DFT results

1. BaSi in Cmcm: PBEsol volume 30.0 Å³/atom [observed: volume 30.97 Å³/atom (diffraction)]
2. NaHfGa8 in C2/m: PBEsol volume 18.9 Å³/atom
3. CuNi₅ in Cm: EAM (force field) volume 11.2 Å³/atom
4. Li₄Ag₃NaSe₄ in P4̄3m: PBE volume 21.0 Å³/atom